| crystal | symmetry | case | method | result | experiment |
|---|---|---|---|---|---|
| SnIn3 | Cmmm | - | PBE | cell length a 7.213 Å; lattice parameter b 9.068 Å; lattice constant c 3.380 Å; theoretical density 6.958 g/cc; mean distance to the closest neighbouring atom 3.354 Å; shortest In nearest-neighbour distance 3.354 Å | - |
| GeSi5N8 | Pm | -1.2% biaxial strain in the (100) plane | PBEsol | cell length a 7.708 Å; lattice parameter b 2.903 Å; lattice constant c 7.608 Å; theoretical density 3.635 g/cc; mean distance to the closest neighbouring atom 1.734 Å; shortest Ge nearest-neighbour distance 1.788 Å | - |
| TaTi3Si8 | Cm | - | PBEsol | cell length a 7.033 Å; lattice parameter b 7.155 Å; lattice constant c 6.942 Å; theoretical density 5.397 g/cc; mean distance to the closest neighbouring atom 2.488 Å; conventional unit-cell parameter β 104.7 ° | - |
| Sc3In2N5 | R-3m | -3% biaxial strain in the (0001) plane | PBEsol | cell length a 3.137 Å; lattice constant c 39.56 Å; theoretical density 6.421 g/cc; mean distance to the closest neighbouring atom 2.222 Å; shortest In nearest-neighbour distance 2.282 Å; maximum distance from In to its first-shell neighbors 2.283 Å | - |
| ZrTiInN | P-6m2 | -2.25% biaxial strain in the (0001) plane | PBE | cell length a 3.122 Å; lattice constant c 14.83 Å; theoretical density 7.112 g/cc; mean distance to the closest neighbouring atom 2.377 Å; shortest N nearest-neighbour distance 2.089 Å; maximum distance from N to its first-shell neighbors 2.265 Å | - |
| TiVWGe6 | P2 | - | PBE | cell length a 4.881 Å; lattice parameter b 6.700 Å; lattice constant c 4.892 Å; theoretical density 8.596 g/cc; mean distance to the closest neighbouring atom 2.628 Å; conventional unit-cell parameter β 119.8 ° | - |
| Ta8CN7 | Pm | +1.5% uniaxial strain along [100] | r²SCAN | cell length a 5.702 Å; lattice parameter b 6.429 Å; lattice constant c 5.711 Å; theoretical density 12.36 g/cc; mean distance to the closest neighbouring atom 2.057 Å; shortest N nearest-neighbour distance 2.016 Å | - |
| half-Heusler BiNiY | - | - | PBEsol | cell length a 6.390 Å; theoretical density 9.076 g/cc; mean distance to the closest neighbouring atom 2.767 Å | a = 6.412 Å (polycrystal) |
| WMoIrPt | Pmm2 | -2% uniaxial strain along [001] | r²SCAN | cell length a 2.770 Å; lattice parameter b 4.490 Å; lattice constant c 4.782 Å; theoretical density 18.63 g/cc; mean distance to the closest neighbouring atom 2.744 Å; shortest Mo nearest-neighbour distance 2.743 Å | - |
| Ni6BSi2 | P-62m | - | PBEsol | cell length a 6.076 Å; lattice constant c 2.806 Å; theoretical density 7.758 g/cc; mean distance to the closest neighbouring atom 2.212 Å | a = 6.105, c = 2.895 Å (diffraction) |
| SnGeTe2 | C2/m | - | r²SCAN | cell length a 22.60 Å; lattice parameter b 4.369 Å; lattice constant c 7.654 Å; theoretical density 6.244 g/cc; mean distance to the closest neighbouring atom 3.010 Å; conventional unit-cell parameter β 109.5 ° | - |
| Ni2GeSi | Pmc2_1 | (001)-plane biaxial strain: +3% | LDA | cell length a 3.497 Å; lattice parameter b 5.746 Å; lattice constant c 4.998 Å; theoretical density 7.213 g/cc; mean distance to the closest neighbouring atom 2.283 Å; shortest Ni nearest-neighbour distance 2.260 Å | - |
| Ga12PdGd2 | P4/nbm | - | PBE+U | cell length a 6.167 Å; lattice constant c 15.37 Å | - |
| Sn3Pb3STe5 | Pmmm | +0.75% uniaxial strain parallel to [001] | r²SCAN | cell length a 4.478 Å; lattice parameter b 6.400 Å; lattice constant c 13.61 Å; theoretical density 7.017 g/cc; mean distance to the closest neighbouring atom 3.148 Å; shortest Te nearest-neighbour distance 3.174 Å | - |
| B2NP | R3m | - | PBEsol | cell length a 2.893 Å; lattice constant c 14.42 Å; theoretical density 3.175 g/cc; mean distance to the closest neighbouring atom 1.684 Å | - |
| BaPbZr2O6 | I4mm | +0.8% biaxial strain in the (001) plane | PBEsol | cell length a 5.929 Å; lattice constant c 8.371 Å; theoretical density 7.031 g/cc; mean distance to the closest neighbouring atom 2.189 Å; shortest O nearest-neighbour distance 2.015 Å; maximum distance from O to its first-shell neighbors 2.170 Å | - |
| NbHf5C6 | C2/m | (001)-plane biaxial strain: +2% | r²SCAN | cell length a 17.25 Å; lattice parameter b 3.321 Å; lattice constant c 5.604 Å; theoretical density 11.63 g/cc; mean distance to the closest neighbouring atom 2.312 Å; shortest C nearest-neighbour distance 2.290 Å | - |
| Ag5CuSn2 | Pmm2 | -3% uniaxial strain along [100] | PBEsol | cell length a 4.571 Å; lattice parameter b 5.845 Å; lattice constant c 5.212 Å; theoretical density 10.02 g/cc; mean distance to the closest neighbouring atom 2.837 Å; shortest Cu nearest-neighbour distance 2.822 Å | - |
| Pb3HgVP4 | P-43m | - | PBEsol | cell length a 6.214 Å; theoretical density 6.899 g/cc; mean distance to the closest neighbouring atom 2.547 Å; shortest V nearest-neighbour distance 2.239 Å; maximum distance from V to its first-shell neighbors 2.239 Å | - |
| Sn2LaKO6 | P4/mmm | +1% uniaxial strain parallel to [001] | PBEsol | cell length a 4.040 Å; lattice constant c 8.267 Å; theoretical density 6.294 g/cc; mean distance to the closest neighbouring atom 2.193 Å; shortest Sn nearest-neighbour distance 2.032 Å; maximum distance from Sn to its first-shell neighbors 2.101 Å | - |
| Ga3P2N | Cmc2_1 | +0.8% uniaxial strain parallel to [001] | PBEsol | cell length a 10.85 Å; lattice parameter b 6.225 Å; lattice constant c 5.953 Å; theoretical density 4.712 g/cc; mean distance to the closest neighbouring atom 2.098 Å; shortest Ga nearest-neighbour distance 1.968 Å | - |
| NiAgIn4 | I422 | +1% biaxial strain in the (001) plane | PBE | cell length a 6.858 Å; lattice constant c 5.428 Å; theoretical density 8.141 g/cc; mean distance to the closest neighbouring atom 2.846 Å; shortest In nearest-neighbour distance 2.912 Å; maximum distance from In to its first-shell neighbors 3.644 Å | - |
| ZrPbO3 | Amm2 | (001)-plane biaxial strain: +3% | PBEsol | cell length a 4.238 Å; lattice parameter b 6.037 Å; lattice constant c 5.834 Å; theoretical density 7.708 g/cc; mean distance to the closest neighbouring atom 2.112 Å; shortest Zr nearest-neighbour distance 2.032 Å | ZrPbO3 (Amm2): a = 4.134, b = 5.89, c = 5.897 Å (diffraction, on the paper's own axes); unstrained ZrPbO3 (Pbam): density 8.3 g/cm³ |
| KF | Fm-3m | - | PBEsol | cell length a 5.310 Å; theoretical density 2.578 g/cc; mean distance to the closest neighbouring atom 2.655 Å; shortest F nearest-neighbour distance 2.655 Å; maximum distance from F to its first-shell neighbors 2.655 Å | a = 5.33 Å (sodium chloride structure, 298 K), density 2.481 g/cm³ (cubic) |
| β-SrSi2 | I41/amd | -1.2% uniaxial strain along [001] | r²SCAN | cell length a 4.461 Å; lattice constant c 13.65 Å; theoretical density 3.515 g/cc; mean distance to the closest neighbouring atom 2.596 Å; shortest Si nearest-neighbour distance 2.307 Å; maximum distance from Si to its first-shell neighbors 2.490 Å | SrSi2 (α-ThSi2 type, I41/amd): density 3.51 g/cm³ (high-pressure high-temperature synthesised form, X-ray diffraction); unstrained SrSi2 (α-ThSi2 type, I41/amd): a = 4.438, c = 13.83 Å |
| NiCo2VSi2 | Pmc2_1 | - | PBE | cell length a 3.588 Å; lattice parameter b 6.770 Å; lattice constant c 5.833 Å; theoretical density 6.650 g/cc; mean distance to the closest neighbouring atom 2.302 Å | - |
| Pt2Mo-type Ni2V | - | - | r²SCAN | cell length a 2.506 Å; lattice parameter b 3.533 Å; lattice constant c 7.542 Å; theoretical density 8.372 g/cc; mean distance to the closest neighbouring atom 2.496 Å; shortest V nearest-neighbour distance 2.502 Å | a = 2.559, b = 3.549, c = 7.641 Å (diffraction, on the paper's own axes) |
| ilmenite-type TiNiO3 | - | +1.2% uniaxial strain parallel to [1-100] | PBE | cell length a 5.105 Å; lattice constant c 13.78 Å; theoretical density 4.993 g/cc; mean distance to the closest neighbouring atom 1.918 Å; shortest Ni nearest-neighbour distance 2.048 Å; maximum distance from Ni to its first-shell neighbors 2.108 Å | unstrained TiNiO3 (R-3): density 5.097 g/cm³; unstrained TiNiO3 (ilmenite, R-3): a = 5.044, c = 13.819 Å |
| ZrGe2N4 | R3m | -1.5% uniaxial strain parallel to [0001] | PBEsol | cell length a 6.055 Å; lattice constant c 14.85 Å; theoretical density 6.179 g/cc; mean distance to the closest neighbouring atom 1.980 Å; shortest Ge nearest-neighbour distance 1.890 Å; maximum distance from Ge to its first-shell neighbors 2.107 Å | - |
| löllingite-type RuAs2 | - | (001)-plane biaxial strain: +0.8% | PBEsol | cell length a 5.475 Å; lattice parameter b 6.220 Å; lattice constant c 2.954 Å; theoretical density 8.283 g/cc; mean distance to the closest neighbouring atom 2.452 Å; shortest As nearest-neighbour distance 2.452 Å | RuAs2 (Pnnm): a = 5.428, b = 6.183, c = 2.969 Å (diffraction, on the paper's own axes); unstrained RuAs2 (anduoite (marcasite type), Pnnm): density 8.25 g/cm³ |
| D022 Al3Nb | - | - | PBEsol | cell length a 3.823 Å; lattice constant c 8.569 Å; theoretical density 4.609 g/cc; mean distance to the closest neighbouring atom 2.703 Å; shortest Al nearest-neighbour distance 2.703 Å; maximum distance from Al to its first-shell neighbors 2.871 Å | a = 3.848, c = 8.615 Å (tetragonal); Al3Nb (tetragonal, I4/mmm): density 4.46 g/cm³ (theoretical density) |
| Al5CuSe8 | F-43m | - | r²SCAN | cell length a 10.54 Å; theoretical density 4.707 g/cc; mean distance to the closest neighbouring atom 2.439 Å | - |